DFT results

NiSiP2 in Ima2 by PBEsol => DOS near EF (about ±0.4 eV) 0.470 states/eV per atom
tetragonal GaCs2H4F in P4/mmm by r2SCAN+D3(BJ) => conduction-band effective mass 0.48 m₀
trigonal WHfSi2C4 in P3m1, P3m1 configuration, 40% heteroatomic pairs by r²SCAN => cell parameter a 3.214 angstrom, cell length c 11.06 angstrom, density ρ 7.825 g/cm3, mean nearest-neighbour (NN) spacing 1.949 angstrom
trigonal ordered PbSe0.8Te0.2 in P3m1 by PBEsol => cell parameter a 5.209 angstrom, cell length c 30.95 angstrom, density ρ 6.756 g/cm3, mean nearest-neighbour (NN) spacing 3.007 angstrom
rhombohedral ordered Rb0.75K0.25InAsH in R3m by PET-OMAD-S (machine-learned potential) => bulk modulus B0 27 GPa
C2H2BClF3N in P-1, at 0.5 GPa by HSE06+D3(BJ) => calculated minimum direct band gap 6.395 eV
hexagonal GaZnU in P63/mmc by PBEsol => E_form -0.07 eV atom⁻¹
rhombohedral AuBa2S2Br in R-3m by PBEsol => frequency of the lowest Γ-point optical mode (negative values denote imaginary frequencies) 27.36 1/cm
cubic CoRuMoNb in F-43m, +2.4% [111] uniaxial strain, lateral dimensions fixed by PBEsol => mean nearest-neighbour (NN) spacing 2.607 angstrom, shortest Mo–X distance (X in the first shell) 2.600 angstrom, distance from molybdenum to the furthest atom in its first coordination sphere 2.818 angstrom
tetragonal CuLaSb2O7Cl in P4/mmm, under an applied pressure of 6 GPa by PBEsol+SOC => net spin moment 0.08 μ_B/atom
cubic GaCoOsZr in F-43m, same cell size and shape as ZrFeCoGa by r²SCAN => elastic stiffness c44 135.3 GPa, maximum local spin moment 0.000 μ_B, Poisson's ratio νH in the Hill approximation 0.324, longitudinal sound velocity vl (polycrystalline) 6.101 km s⁻¹, polycrystalline transverse sound velocity 3.112 km s⁻¹, Debye temperature (elastic) 436.4 K
PdCu in Pmmn by EAM (force field) => modulus of rigidity (Hill average) 36.44 GPa, polycrystalline Young's modulus (Hill) 101.3 GPa, Poisson's ratio νH in the Hill approximation 0.390, longitudinal sound velocity vl (polycrystalline) 4.402 km s⁻¹, polycrystalline transverse sound velocity 1.868 km s⁻¹, Debye temperature (elastic) 263.9 K
trigonal Co2IrLu3 in P-3m1, same cell size and shape as Sc3IrCo2 by PBEsol => calculated band gap Eg 0.00 eV
TlPbBr3 in Pnma by r²SCAN => E_form -1.16 eV atom⁻¹
Fe3CuPtNi7 in Pmmm by PBEsol => longitudinal sound velocity vl (polycrystalline) 5.859 km s⁻¹, polycrystalline transverse sound velocity 3.116 km s⁻¹, Debye temperature (elastic) 463.9 K
tetragonal Cu2MgSiSe4 in I-42m by rev-vdW-DF2 => conduction-band effective mass 0.11 m₀
Hf2GeSiO8 in P-4m2, +1% biaxial strain in the (001) plane by GW (G0W0@PBEsol) => calculated band gap Eg 4.89 eV
SrCaSiO4 in Cmcm by EV93 => calculated band gap Eg 4.69 eV
tetragonal Al4PtNiCo4Ir2Ti4 in I-42m, uniaxial strain ε = +2% along [001] by PBEsol => net spin moment 0.19 μ_B/atom
orthorhombic Nb2BiScBa2O9 in Cmmm by MACE-MPA-0 (machine-learned potential) => frequency of the lowest Γ-point optical mode (negative values denote imaginary frequencies) -153.8 1/cm
gamma-Ti3O5 in C2/c, shear strain of +3% between the [010] and [100] directions by r²SCAN => strain energy 2.547 meV atom⁻¹, shear component of the stress tensor 2.450 GPa
Si2CO6 in C2, +1% biaxial strain in the (001) plane by PBEsol => frequency of the lowest Γ-point optical mode (negative values denote imaginary frequencies) 126.0 1/cm, mean electronic dielectric constant ε∞ 2.774, zero-frequency electronic refractive index (directional average) 1.666
rhombohedral YMg2SbO6 in R3 by TASK (remark: doubtful) => hole effective mass (harmonic mean over directions) 4.086 m₀
trigonal Al3CoNi2 in P3m1 by HSE03 => average volume per atom 13.0 Å^3/atom
monoclinic Cd5HgSe3Te3 in Pm by r2SCAN-L => average volume per atom 32.5 Å^3/atom
hexagonal Pt3Re in P63/mmc by HSE06 => modulus of rigidity (Hill average) 117.2 GPa, polycrystalline Young's modulus (Hill) 312.7 GPa, elastic stiffness c11 482.5 GPa, elastic stiffness c12 245.5 GPa, elastic stiffness c13 204.2 GPa, elastic stiffness c33 567.8 GPa
orthorhombic GaCoV2 in Immm by MACE-MPA-0 (machine-learned potential) (remark: doubtful: it relaxed to a cell whose proportions differ from the given one's by over 8%) => bulk modulus B0 172 GPa
chalcopyrite AlAgS2 by r²SCAN => average volume per atom 21.2 Å^3/atom; vs lab value: volume = 20.80 Å³/atom (diffraction)
chalcopyrite GaAgTe2 by WC => calculated minimum direct band gap 0.322 eV; vs lab value: band gap = 1.32 eV (chalcopyrite, 300 K)
monoclinic C6Cl4S4 in P21/c by LDA (remark: doubtful) => conduction-band effective mass 1.86 m₀
monoclinic ordered PtS0.75Se0.75Te0.5 in Cm by LDA => DOS near EF (about ±0.4 eV) 0.330 states/eV per atom
trigonal Pt2VSSe5 in P3m1 by rVV10 => frequency of the lowest Γ-point optical mode (negative values denote imaginary frequencies) 28.00 1/cm